{"compound": "rock-salt KCl", "space_group": "Fm-3m", "method": "DFT (LDA)", "remark": "without LO-TO splitting", "ω_max(Γ) [cm-1]": 162, "experimental value": "highest zone-centre phonon = 145.4 cm⁻¹"}
{"compound": "SnBiSbS4", "system": "ultrathin sheet", "method": "DFT-PBE", "remark": "without LO-TO splitting", "ω_max(Γ) [cm-1]": 258}
{"compound": "γ-indium(II) selenide", "method": "r2SCAN+D3(BJ)", "remark": "without LO-TO splitting", "ω_max(Γ) [cm-1]": 228, "experimental value": "highest zone-centre phonon = 227 cm⁻¹ (gamma (layered), Raman)"}
{"compound": "1T-NbSe2", "space_group": "P-3m1", "system": "-2% biaxial strain in the (0001) plane", "method": "GFN1-xTB (tight binding)", "remark": "without LO-TO splitting", "ω_max(Γ) [cm-1]": 282}
{"compound": "orthorhombic SiGe", "space_group": "Imm2", "system": "(100) in-plane biaxial strain of -0.75%", "method": "Tersoff (force field)", "remark": "without LO-TO splitting", "ω_max(Γ) [cm-1]": 526, "experimental value": "Si0.5Ge0.5 (diamond-type random alloy, Fd-3m): highest zone-centre phonon = 490 cm⁻¹ (film, 300 K, Raman scattering)"}
{"compound": "trigonal Zr2Pt2SSe7", "space_group": "P3m1", "method": "GFN1-xTB (tight binding)", "remark": "doubtful: it relaxed to a cell whose proportions differ from the given one's by over 8%; without LO-TO splitting", "ω_max(Γ) [cm-1]": 257}
{"compound": "trigonal InGa5NAs5", "space_group": "P3m1", "method": "PET-OMAD-S (machine-learned potential)", "remark": "without LO-TO splitting", "ω_max(Γ) [cm-1]": 518}
{"compound": "cubic strontium titanium trioxide", "system": "uniaxial strain ∥ [110]: +1%", "method": "PET-MAD-S 1.6 (machine-learned potential)", "remark": "without LO-TO splitting", "ω_max(Γ) [cm-1]": 521, "experimental value": "unstrained SrTiO3 (cubic perovskite, Pm-3m): highest zone-centre phonon = 546 cm⁻¹ (earlier experimental reports)"}
{"compound": "sphalerite-type cadmium(II) telluride", "system": "under biaxial strain of +2.4% in the (001) plane, other dimensions fixed", "method": "PET-OMAD-S (machine-learned potential)", "remark": "without LO-TO splitting", "ω_max(Γ) [cm-1]": 132, "experimental value": "unstrained CdTe (F-43m): highest zone-centre phonon = 141 cm⁻¹ (Raman scattering)"}
{"compound": "orthorhombic TiSnS4", "space_group": "Imma", "method": "PET-MAD-S 1.6 (machine-learned potential)", "remark": "without LO-TO splitting", "ω_max(Γ) [cm-1]": 366}
{"compound": "SbGaNAs", "space_group": "Pmm2", "method": "MACE-MPA-0 (machine-learned potential)", "remark": "without LO-TO splitting", "ω_max(Γ) [cm-1]": 386}
{"compound": "fluorite-type cobalt disilicide", "system": "(001) in-plane biaxial strain of -3%", "method": "DFT-r2SCAN", "remark": "without LO-TO splitting", "ω_max(Γ) [cm-1]": 379}
{"compound": "tetragonal SrCaZr2O6", "space_group": "P4/mmm", "method": "DFT (LDA)", "remark": "without LO-TO splitting", "ω_max(Γ) [cm-1]": 829}
{"compound": "trigonal AlBN2", "space_group": "P3m1", "method": "DFT-PBEsol", "remark": "without LO-TO splitting", "ω_max(Γ) [cm-1]": 1020}
{"compound": "cubic zinc monoxide", "space_group": "F-43m", "system": "under biaxial strain of -1.5% in the (111) plane, other dimensions fixed", "method": "LDA+U", "remark": "without LO-TO splitting", "ω_max(Γ) [cm-1]": 453, "experimental value": "unstrained ZnO (P63mc): highest zone-centre phonon = 551.7 cm⁻¹ (single crystal, 10 K, inelastic neutron scattering)"}
{"compound": "trigonal In3P2As", "space_group": "P3m1", "system": "(0001) in-plane biaxial strain of -1.5%", "method": "DFT (LDA)", "remark": "without LO-TO splitting", "ω_max(Γ) [cm-1]": 334}